Simulation summary

With HSE06, we obtain for Rb5CuSb2 (R-3m, No. 166) a ΔEf of -0.4 eV per atom.
Calculations on HfBiTe (R-3m) with MACE-MPA-0 (machine-learned potential) (remark: doubtful: it includes the strain energy of another functional's geometry) yield a ΔEf of -0.4 eV per atom.
Calculations on Cd8S2O3SeTe2 (Pmm2, No. 25) with SevenNet-0 (machine-learned potential) (remark: doubtful: it relaxed to a cell whose proportions differ from the given one's by over 8%) yield a ΔEf of -0.7 eV per atom.
Calculations on MgIn2P2 (P6_3/mmc, No. 194) with PBEsol yield a ΔEf of -0.3 eV per atom.
With PET-OMAD-S (machine-learned potential), we obtain for V7W2Mo2 (C2/m, No. 12) a ΔEf of -0.1 eV per atom.
Calculations on post-perovskite CaRhO3 with MACE-MPA-0 (machine-learned potential) yield a ΔEf of -1.8 eV per atom.
With PBEsol, we obtain for BiSb7O12 (P1, No. 1) a ΔEf of -1.4 eV per atom.
Calculations on Hf3BSe3 (P2_1/m, No. 11) with BEEF-vdW (remark: doubtful: it includes the strain energy of another functional's geometry) yield a ΔEf of -1.1 eV per atom.
Calculations on CaMnRuGe2 (I-4m2) with PBEsol yield a ΔEf of -0.4 eV per atom.
Calculations on Sr4IrS6 (R-3c, No. 167) with PBEsol yield a ΔEf of -1.6 eV per atom.
Calculations on Mg2YNi (Cmcm, No. 63) with SevenNet-l3i5 (machine-learned potential) yield a ΔEf of -0.3 eV per atom.
With MACE-MPA-0 (machine-learned potential), we obtain for Sn4S2OSe3Te2 (Pm, No. 6) (remark: doubtful: it includes the strain energy of another functional's geometry) a ΔEf of -0.4 eV per atom.
With r²SCAN+rVV10, we obtain for LaRhNiSnAs (P4/nmm, No. 129) (remark: doubtful: it includes the strain energy of another functional's geometry) a ΔEf of -0.9 eV per atom.
When Pd3In (I4/mmm) is measured, the formation enthalpy is -0.5509 eV/atom (powder, 320 K, liquid-tin solution calorimetry). Calculations on Pd3In (P63/mmc) with OFR2 (remark: doubtful: it includes the strain energy of another functional's geometry) yield a ΔEf of -0.4 eV per atom.
With PBEsol, we obtain for Zr4Ti4Cu3Ag (Cm) a ΔEf of -0.1 eV per atom.
Experimentally, AuSn4 (phase not stated) has a formation enthalpy of -9.25 kcal/mol (298.15 K). With PBEsol, we obtain for AuSn4 (I4_1/a, No. 88) a ΔEf of -0.1 eV per atom.
With r2SCAN, we obtain for Rh2B (Pnma, No. 62) a ΔEf of -0.2 eV per atom.
Calculations on NbSnS4 (C2/m, No. 12) with rev-vdW-DF2 yield a ΔEf of -0.8 eV per atom.
Calculations on VSnS2Se2 (Pm) with LDA (remark: doubtful: it includes the strain energy of another functional's geometry) yield a ΔEf of -0.5 eV per atom.
Calculations on La8P4Se2S (C2/m, No. 12) with PBEsol yield a ΔEf of -1.7 eV per atom.
With r2SCAN, we obtain for Zn3CdGa2N2O4 (P1) a ΔEf of -1.2 eV per atom.
Calculations on MnAsSe4 (C2/m, No. 12) with r²SCAN+rVV10 (remark: doubtful: it includes the strain energy of another functional's geometry) yield a ΔEf of -0.3 eV per atom.
With SevenNet-0 (machine-learned potential), we obtain for Ag2Ge4As5P (P1, No. 1) a ΔEf of 0.0 eV per atom.
With PBEsol, we obtain for HfPt5Pb2 (I4/mmm, No. 139) a ΔEf of -0.3 eV per atom.